Calculated properties

When monoclinic AsCuGeTe (C2/m) is calculated with DFT (r2SCAN), the net magnetic moment is 0.0 μB/atom.
When a (01-12)-oriented rhombohedral intermetallic Mg2Ni3Ga surface (R-3m) (spin-restricted) is calculated with DFT (r2SCAN), the surface energy is 1.7 J/m2.
We ran DFT (r2SCAN) on monoclinic AlNOZn (P2_1/c) and found that its net magnetic moment is 0.0 μB/atom.
When monoclinic CdCuGeLiS4 (Pc) is calculated with hybrid DFT (HSE06), the calculated least direct gap is 2.50 eV and the calculated band gap with spin-orbit coupling is 2.50 eV.
We ran hybrid DFT (HSE06) on cubic OsSSe (P2_13) and found that its calculated band gap is 0.6 eV.
When Ti4VN5 (I4/m) is calculated with DFT (r2SCAN), the shear modulus is 197 GPa and the Young's modulus is 481 GPa.
We ran DFT (r2SCAN) on hexagonal BCLi (P-6m2) and found that its formation energy is -0.4 eV/atom.
When Ir5Sn7 (I4mm) is calculated with DFT (r2SCAN), the formation energy is -0.3 eV/atom.
When Nb3Bi2N (I4/mmm) is calculated with DFT (r2SCAN), the density is 9.42 g/cm³, the energy above competing phases is 152 meV/atom, the cohesive energy is 5.17 eV/atom and the states at Fermi level is 0.57 per eV per atom.
We ran DFT (r2SCAN) on the (10-10) surface of Ga38As33 (P31m) (remark: on the second side of (10−10), next to As and Ga) and found that its energy of H2's fragments side by side in r2SCAN is -0.63 eV.
We ran DFT (r2SCAN) on tetragonal chromium titanium oxide CrTi2O6 (P4_2/mnm) and found that its volume is 10 Å³/atom.
When La4Si4O13 (P-1) is calculated with DFT (LDA), the formation energy is -3.4 eV/atom.
When the (010) surface of CrB-type ScSi (Cmcm) (sites: 1) is calculated with RPA, on RPBE's structures, the adsorption energy of H in the RPA is -0.30 eV.
We ran r²SCAN+rVV10 on tetragonal GeO4Pb (I4_1/a) and found that its bulk modulus is 165 GPa.
When orthorhombic thallium copper vanadium selenide Tl2CuVSe4 (Fddd) is calculated with DD-r²SCANH with spin-orbit coupling, the calculated band gap is 1.6 eV.
When orthorhombic sodium vanadium oxide Na2VO3 (Cmc2_1) is calculated with DFT (r2SCAN), the formation energy is -2.3 eV/atom.
We ran r²SCAN+rVV10 on rhombohedral barium thorium oxide BaThO3 (R-3) and found that its shear modulus is 32 GPa and its Young's modulus is 86 GPa.
We ran DFT (r2SCAN) on orthorhombic thorium rhodium phosphide Th2RhP (Cmcm) and found that its formation energy is -1.3 eV/atom.
When a (111)-oriented triclinic cadmium beryllium indium sulfide Cd15Be4InS20 surface (P1) is calculated with DFT (r2SCAN), the surface energy is 0.5 J/m2.
We ran DFT (r2SCAN) on a (21-30)-oriented hexagonal calcium sulfide CaS surface (P6_3/mmc) and found that its surface energy is 0.9 J/m2.
When cubic intermetallic Ti3TaNi12 (Im-3m) is calculated with DFT (r2SCAN), the formation energy is -0.4 eV/atom.
As measured, AsGa2P (alloy, F-43m) has a band gap of 2.0 eV (300 K). When chalcopyrite AsGa2P (I-42d) is calculated with G0W0 with spin-orbit coupling, the calculated band gap is 2.1 eV.
We ran DFT (r2SCAN) on orthorhombic intermetallic TaIrAu (Pnma) and found that its volume is 16 Å³/atom.
We ran DFT (r2SCAN) on CsRbLiPO4 (Pnma) and found that its volume is 17 Å³/atom.
When orthorhombic strontium carbide Sr6C (Pnma) is calculated with r²SCAN+D3, the bulk modulus is 15 GPa.
We ran DFT (r2SCAN) on orthorhombic barium bismuth niobium oxide Ba2BiNbO6 (Cmc2_1) and found that its formation energy is -2.7 eV/atom.
We ran DFT (r2SCAN) on trigonal titanium iridium selenide Ti4IrSe8 (P-3m1) and found that its density is 6.35 g/cm³, its energy above competing phases is 76 meV/atom, its cohesive energy is 4.68 eV/atom and its states at Fermi level is 0.49 per eV per atom.
When orthorhombic LaNSbY2 (Cmcm) is calculated with DFT (r2SCAN), the net magnetic moment is 0.0 μB/atom.
When NdTm3S6 (P21/m) is calculated with DFT (r2SCAN), the shear modulus is 39 GPa and the Young's modulus is 102 GPa.
We ran r²SCAN+rVV10 on tetragonal Ga2HgS2Se2 (P-4m2) and found that its formation energy is -0.5 eV/atom.
We ran DFT (r2SCAN) on the (11-3) surface of Ga5Al3SiO14 (Cm) and found that its surface energy is 1.5 J/m2.
We ran DFT (r2SCAN) on tetragonal barium hafnium phosphide BaHfP2 (P4/nmm) and found that its formation energy is -1.3 eV/atom.